When CaCoSb2 (No. 129) (at 6 GPa) is calculated with PET-OMat-S (machine-learned potential), the volume is 21.4 Å³/atom.
When TiHf2TaO8 (No. 21) is calculated with DFT (r2SCAN) (remark: not the ground state), the volume is 13.3 Å³/atom.
We ran DFT-PBEsol on In2Al3As3Sb2 (Imm2) (+0.5% biaxial strain in the (001) plane) and found that its volume is 27.5 Å³/atom.
We ran MACE-MPA-0 (machine-learned potential) on NbMnIn (No. 194) and found that its volume is 17.7 Å³/atom.
When PuGe2 (No. 15) is calculated with MACE-MPA-0 (machine-learned potential), the volume is 21.8 Å³/atom. Measurements on PuGe2 (I41/amd) find a volume of 19.36 Å³/atom (diffraction).
We ran hybrid DFT (HSE06) on Y4CoCuPd (No. 10) and found that its volume is 22.8 Å³/atom.
We ran SevenNet-0 (machine-learned potential) on ordered TlLiSe0.5Te0.5 (No. 99) and found that its volume is 26.0 Å³/atom.
We ran DFT-PBEsol on Ti3MoRh2 (No. 164) and found that its volume is 14.6 Å³/atom.
When Ti3Co2Al3 (No. 189) is calculated with PET-OMat-S (machine-learned potential), the volume is 14.7 Å³/atom.
We ran DFT-PBEsol on CrRu3 (No. 25) and found that its volume is 12.9 Å³/atom.
We ran SevenNet-0 (machine-learned potential) on Ni2Co7 (No. 71) (biaxial ε_∥ = -1%, (100) plane) and found that its volume is 10.7 Å³/atom.
When ordered InTeCl0.5Br0.5 (No. 8) is calculated with r2SCAN+rVV10+SOC, the volume is 34.1 Å³/atom.
When FeCo2B (No. 62) (biaxial ε_∥ = -0.5%, (100) plane) is calculated with MACE-MPA-0 (machine-learned potential), the volume is 9.5 Å³/atom.
When TiPd6Ge6 (No. 191) is calculated with DFT-PBEsol, the volume is 15.8 Å³/atom.
When Ir7Pb (No. 225) is calculated with PET-OMAD-S (machine-learned potential), the volume is 14.9 Å³/atom.
When YbCo2Ga2 (No. 139) (biaxial ε_∥ = -1%, (001) plane) is calculated with MACE-MPA-0 (machine-learned potential), the volume is 16.3 Å³/atom.
When α-N (Pa-3) (at 2 GPa) is calculated with PET-MAD-S 1.6+D3(BJ) (machine-learned potential), the volume is 16.5 Å³/atom.
We ran DFT-PBEsol on AgHgSI (No. 51) (biaxial ε_∥ = +0.8%, (001) plane) (remark: doubtful: it relaxed to a cell whose proportions differ from the given one's by over 8%) and found that its volume is 28.3 Å³/atom. In the lab, unstrained AgHgSI (Pmma) shows a volume of 29.06 Å³/atom (diffraction).
When Zn2Sn2GeO8 (No. 12) is calculated with MACE-MPA-0+D3(BJ) (machine-learned potential), the volume is 12.4 Å³/atom.
We ran DFT-PBEsol on Al4NPSb2 (R3m) and found that its volume is 21.8 Å³/atom.
When BaHgIn (No. 194) is calculated with DFT-PBEsol, the volume is 30.9 Å³/atom.
When CoPd2 (No. 63) is calculated with HSE03, the volume is 14.5 Å³/atom.
We ran MACE-MPA-0 (machine-learned potential) on Au6InO8 (No. 225) and found that its volume is 17.0 Å³/atom.
When C6H6N2O2Te (No. 2) (at 2 GPa) is calculated with HSE06+D3(BJ), the volume is 10.1 Å³/atom.